Computed values

PBE+D4 run on trigonal ordered Mg0.5Cd0.5Te [P3m1], (11-20) face, 4.6 Å film finished: calculated band gap E_g = 2.63 eV
DFT-PBEsol run on CaMg5Te6 [Cm], Ga substituting for Mg (site 5 of 5), 10% Ga (remark: doubtful) finished: net spin magnetisation per cell = 0.335 μB, maximum spin magnetic moment on a single atom = 0.076 μB
MACE-MPA-0 (machine-learned potential) run on α-GaN, neutral gallium vacancy defect, 36-atom cell, Ga-rich finished: energy of formation = 5.92 eV
DFT-PBE run on monoclinic CdS4TeZn4 [Cm], neutral copper interstitial, 30-atom cell, from the pure elements finished: energy of formation = 2.08 eV
PBE0@PBE run on BN, (10-10)-oriented film, about 9 Å thick, with In for the outermost B (remark: doubtful: the step to a band edge, which was taken from another method's bands, may not hold here) finished: calculated min. direct gap = 0.947 eV
DFT-PBEsol run on trigonal SeSn3Te2 [P-3m1], (10-10) face, 7.6 Å film finished: surface energy per unit area = 0.37 J m-2
DFT-PBEsol run on orthorhombic ordered Sn0.5Ge0.5 [Imm2], (010) face, 19.7 Å film, hydrogen-capped (remark: doubtful) finished: E_vac − E_F = 4.20 eV
PET-OMat-S (machine-learned potential) run on monoclinic C3Ge3Si4Sn2 [Cm] finished: E_f = 0.38 eV/atom
PET-OMat-S (machine-learned potential) run on zinc-blende AlAs [F-43m] finished: atomic volume = 23.6 Å^3/atom [experiment: volume = 22.67 Å³/atom (diffraction)]
DFT (LDA) run on orthorhombic PdSe2, (100) face, 15.8 Å film finished: density of states within about 0.2 eV of the Fermi energy = 0.577 states/eV per atom
DFT-r2SCAN run on Fe3CoPdNi [Amm2], (010) surface, 5.5 Å film finished: maximum spin magnetic moment on a single atom = 3.248 μB
PET-MAD-S 1.6 (machine-learned potential) run on La2PdPt3Ga3Al3 [P3m1] finished: bulk modulus B = 105 GPa